Sn3GeO8 (C2/m, No. 12), +1.5% biaxial strain in the (001) plane by rigid-ion Morse (force field) -> volume 11.4 Å³ per atom
Zr4S5TeSe2 (Cm, No. 8) by optB88-vdW -> volume 24.9 Å³ per atom
cubic GaAs by DFT-PBE -> volume 23.7 Å³ per atom [observed: volume 22.59 Å³/atom (diffraction)]
Pb3HfNb2O9 (Cmmm, No. 65) by SevenNet-0 (machine-learned potential) -> volume 14.1 Å³ per atom
alpha-Zr (P63/mmc) by DFT-PBEsol -> volume 22.5 Å³ per atom [observed: volume 23.28 Å³/atom (diffraction)]
LiZrPt2 (Fm-3m, No. 225), at 4 GPa by PW91 -> volume 16.2 Å³ per atom
TiCrAlC (P-3m1) by PET-MAD-S 1.6 (machine-learned potential) -> volume 12.4 Å³ per atom
B2 SrCd by vdW-DF-cx -> volume 31.0 Å³ per atom [observed: volume 32.07 Å³/atom (diffraction)]
TaZrSi2 (R-3m, No. 166), +1% biaxial strain in the (0001) plane by MACE-MPA-0 (machine-learned potential) -> volume 18.1 Å³ per atom
CoNiPI (P3m1, No. 156) by revPBE (remark: doubtful: it relaxed to a cell whose proportions differ from the given one's by over 8%) -> volume 24.4 Å³ per atom
rhombohedral GeTe, +1.5% biaxial strain in the (0001) plane by rSCAN -> volume 28.3 Å³ per atom [observed: unstrained GeTe (Fm-3m): volume 27.16 Å³/atom (diffraction)]
SiGe (I-4m2) by GFN1-xTB (tight binding) -> volume 17.9 Å³ per atom
BaPd2CSe (P4mm) by DFT (LDA) -> volume 18.3 Å³ per atom
GeSi3 (Cmcm), +4.5% uniaxial strain along [001] by Tersoff (force field) -> volume 21.1 Å³ per atom
SiO2 (I-4m2), +0.75% biaxial strain in the (100) plane by DFT-PBEsol -> volume 21.3 Å³ per atom [observed: unstrained SiO2 (P3221): volume 12.56 Å³/atom (diffraction)]
EuAs2P8 (Cmc21, No. 36) by PBE+U -> volume 23.3 Å³ per atom
NaMgVO4 (Cmcm), +1% uniaxial strain along [001] by DFT-PBEsol -> volume 11.9 Å³ per atom
PbSb (I-4m2, No. 119) by DFT-PBEsol -> volume 29.9 Å³ per atom
Sr2FeOsO6 (P4/mmm, No. 123), P4/mmm order with 67% unlike pairs by DFT-PBE -> volume 12.4 Å³ per atom
TiCo6Ge6 (P6/mmm) by DFT-PBE -> volume 13.0 Å³ per atom
Sr3CrN3 (P63/m), at 10 GPa by vdW-DF-cx -> volume 17.0 Å³ per atom
In2Ga2AlAs5 (R3m, No. 160), -0.5% uniaxial strain along [11-20] by DFT-PBEsol -> volume 24.9 Å³ per atom
InAlAs2 (P3m1, No. 156) by DFT-PBEsol -> volume 25.5 Å³ per atom
VCuO4 (Imma, No. 74), +3% uniaxial strain along [001] by PET-OMat-S (machine-learned potential) -> volume 12.1 Å³ per atom